Calculated properties

hcp metallic silver (P63/mmc); GFN1-xTB (tight binding); volume: 19 Å³ per atom [experiment: volume 17.81 Å³/atom (diffraction)]
Sr2MgTeO6 (P4/mmm), external pressure of 2 GPa; LDA; volume: 12 Å³ per atom
PbSrPt2O6 (P-6m2); GGA-PBEsol; volume: 14 Å³ per atom
epsilon-Sn2Au, +0.75% isotropic strain within the (001) plane; PET-MAD-S 1.6 (machine-learned potential); volume: 25 Å³ per atom [experiment: unstrained Sn2Au (Pbca): volume 23.88 Å³/atom (diffraction)]
Ga2PSb (P-4m2); r²SCAN; volume: 24 Å³ per atom
manganese monoselenide (R-3m), -1% isotropic strain within the (11-20) plane; SevenNet-0 (machine-learned potential); volume: 20 Å³ per atom [experiment: unstrained MnSe (P63mc): volume 24.70 Å³/atom (diffraction)]
Ni3Pd3Sn2 intermetallic (Pm); WC; volume: 14 Å³ per atom
MgCuO2 (P-6m2); AM05; volume: 11 Å³ per atom
GeSi3O8 (Immm), +0.75% isotropic strain within the (001) plane; GGA-PBE; volume: 9 Å³ per atom
tungsten(VI) sulfide (P6/mmm); PET-OMAD-S (machine-learned potential); volume: 27 Å³ per atom
Sn4NbS8Se2 (P3m1); rev-vdW-DF2; volume: 23 Å³ per atom
Hg6S2Se3Te (P3m1), +1% isotropic strain within the (0001) plane; Stillinger-Weber (force field); volume: 28 Å³ per atom
SiGe (Cm); Tersoff (force field); volume: 21 Å³ per atom
La2ScTiO6 (lanthanum scandium titanium oxide) (Fm-3m); LAK; volume: 13 Å³ per atom
Cr2Dy3B2C3 (I4/mmm); GGA-PBE; volume: 14 Å³ per atom
GaInAsSb (R3m); MACE-MPA-0 (machine-learned potential); volume: 30 Å³ per atom
Ba3V2O7 (I4/mmm); PBE+U; volume: 14 Å³ per atom
GaAlN2 (P4/mmm); PET-MAD-S 1.6+D3(BJ) (machine-learned potential); volume: 9 Å³ per atom
Hg6SSe2Te3 (P3m1); PET-OMat-S (machine-learned potential); volume: 33 Å³ per atom
Ni (Fm-3m); GGA-PBE; volume: 11 Å³ per atom [experiment: volume 10.94 Å³/atom (diffraction)]
lithium zinc phosphide (F-43m); LDA; volume: 15 Å³ per atom [experiment: volume 16.08 Å³/atom (diffraction)]
WNbN2Cl2 (Cm), +2.4% isotropic strain within the (100) plane; vdW-DF-C09; volume: 15 Å³ per atom
Ir3Ga (Pm-3m); GGA-PBEsol; volume: 14 Å³ per atom
Co2PtNi2 (R3m), +2.4% biaxial strain in the (0001) plane; PET-OMat-S (machine-learned potential); volume: 12 Å³ per atom
wurtzite gallium monoarsenide (P63mc), -2% isotropic strain within the (10-10) plane; Tersoff (force field); volume: 22 Å³ per atom [experiment: unstrained GaAs (F-43m): volume 22.59 Å³/atom (diffraction)]
chromium sesquioxide (R-3c), -2% isotropic strain within the (0001) plane; GGA-PBEsol; volume: 9 Å³ per atom [experiment: unstrained Cr2O3 (R-3c): volume 9.65 Å³/atom (diffraction)]
InScB2O6 (R-3), +1.2% [1-100] uniaxial strain; PET-MAD-S 1.6 (machine-learned potential); volume: 10 Å³ per atom
Mo3Ag (P2/m), +1.5% uniaxial strain along [100]; EAM (force field); volume: 16 Å³ per atom
AgInAsI (R3m), -1.5% biaxial strain in the (11-20) plane; SevenNet-l3i5 (machine-learned potential); volume: 32 Å³ per atom
AlIn2As2Sb (Imm2), +2.4% [001] uniaxial strain; PET-OMAD-S (machine-learned potential); volume: 29 Å³ per atom
Nb5S4 (niobium sulfide) (I4/m); PET-OMat-S (machine-learned potential); volume: 18 Å³ per atom
ε-molybdic anhydride; rev-vdW-DF2; volume: 13 Å³ per atom [experiment: MoO3 (Pnma): volume 12.69 Å³/atom (diffraction)]